DFT-r2SCAN predicts that Mg2AsBr (R3m) (remark: doubtful) has a hole conductivity effective mass (directional harmonic mean) of 0.358 m0.
HSE06@PBE gives tetragonal sodium niobate (P4/mbm) (biaxially strained by +2% in the (110) plane) a calculated direct band gap of 3.629 eV. When unstrained NaNbO3 (Pbcm) is measured, the smallest direct gap is 4.45 eV (295 K, spectroscopic ellipsometry).
DFT-PBE gives InPb (R-3m) a C13 of 29.32 GPa, a C33 of 55.33 GPa, a C44 of 7.47 GPa, a Poisson's ratio (Voigt–Reuss–Hill average) of 0.400, an isotropic aggregate V_P of 2.325 km/s and a transverse sound velocity v_t of the polycrystalline aggregate of 0.948 km/s.
GLLB-SC predicts that SnGeTi2O8 (P3) (remark: doubtful) has a hole conductivity effective mass (directional harmonic mean) of 4.351 m0.
DFT-PBEsol gives chromium(III) telluride (P-31c) (biaxially strained by +2% in the (0001) plane) a unit cell dimension a of 6.897 angstrom, a lattice parameter c of 11.73 angstrom, a density of 6.691 g cm⁻³, a mean NN distance of 2.698 angstrom, a min. Te–1NN distance of 2.694 angstrom and a maximum first-shell Te–neighbour separation r_max of 2.758 angstrom. In experiments on unstrained Cr2Te3 (P-31c), the density is 7 g/cm³. In experiments on unstrained Cr2Te3 (trigonal Cr2S3 type, P-31c), a = 6.823, c = 11.8 Å (85 K, neutron diffraction).
PET-OMAD-S (machine-learned potential) gives InGaPSb (P3m1) a B_0 of 55 GPa.
DFT-PBEsol gives RuCoRh (I4mm) (at the lattice parameters of RuCoNi) (remark: doubtful) a total magnetic moment per atom of 0.06 μB/atom.
DFT-PBE predicts that ordered Sc0.5Ga0.5N (P4/mmm) (ε_[110] = +1.6%, uniaxial) has a volume per atom of 10.9 Å^3/atom.
DFT-PBEsol gives TaIrSi (Pnma) a volume per atom of 14.6 Å^3/atom. In experiments on it, the volume is 14.64 Å³/atom (diffraction).
DFT-r2SCAN predicts that ordered TiVSi1.5Ge0.5 (Pm) (ε_[010] = -1%, uniaxial) has a maximum first-shell Si–neighbour separation r_max of 2.817 angstrom and a mean lateral strain ε_lat of 0.346 %.
HSE06@PBE gives ordered Mg0.5Zn0.5SiO3 (Cm) (at the lattice parameters of MgZnGe2O6) a calculated direct band gap of 3.611 eV.
PET-OMat-S (machine-learned potential) gives KMnCO3F (P-6m2) (remark: not the ground state) a volume per atom of 13.7 Å^3/atom.
DFT-PBEsol gives Mo3CrN4 (P-3m1) (ε_[1-100] = -1.6%, uniaxial) a N(E) within ~0.2 eV of E_F of 0.565 states/eV per atom, a strain-induced change in total energy of 3.881 meV per atom and a tension-positive uniaxial stress of -8.537 GPa.
DFT-PBEsol predicts that RuTl3 (P42/mnm) (remark: without LO-TO splitting) has a highest optical phonon frequency at Γ of 212 1/cm.
PET-OMat-S (machine-learned potential) gives Ti2CrCN2 (P-3m1) (biaxially strained by -2.25% in the (11-20) plane) a strain-induced change in total energy of 16.13 meV per atom and an average in-plane stress (tensile positive) of -12.53 GPa.
DFT-PBEsol gives SrCaGe (Pnma) (at the lattice parameters of SrCaSi) a calculated energy band gap of 0.38 eV.
DFT-PBEsol predicts that ordered K0.5Li0.5Br0.5I0.5 (R3m) (external pressure of 1.5 GPa) has a volume per atom of 28.4 Å^3/atom.
DFT (LDA) gives niobium arsenide (I41md) a volume per atom of 16.8 Å^3/atom. Experiment gives NbAs (I41md) a volume of 17.39 Å³/atom (diffraction).
DFT-PBEsol predicts that KYSn2O6 (Fm-3m) (remark: without LO-TO splitting) has a highest optical phonon frequency at Γ of 850 1/cm.
DFT-PBEsol predicts that rocksalt barium selenide (+1.5% biaxial strain parallel to (001), zero out-of-plane strain) has a static dielectric constant κ of 14.5. Experiment gives unstrained BaSe (Fm-3m) a static permittivity of 10.7.
DFT-PBEsol predicts that InAl5P6 (Pmm2) (remark: doubtful) has a static dielectric constant κ of 11.0.
PBE+D3(BJ) gives TaWMo2S8 (Pmm2) (under uniaxial strain of +1.6% in the [001] direction, other dimensions fixed) a calculated energy band gap of 0.00 eV.
PBE+D3(BJ) predicts that NaCl-type sodium bromide (biaxially strained by +1.2% in the (001) plane) (remark: without LO-TO splitting) has a highest optical phonon frequency at Γ of 153 1/cm. As measured, NaBr (Fm-3m) has a highest zone-centre phonon of 135 cm⁻¹ (film, far-infrared transmission).
DFT-r2SCAN predicts that LuAlHfO5 (Amm2) (external pressure of 6 GPa) has a unit cell dimension a of 10.30 angstrom, a unit-cell edge length b of 3.807 angstrom, a lattice parameter c of 10.23 angstrom, a density of 7.620 g cm⁻³ and a mean NN distance of 1.958 angstrom.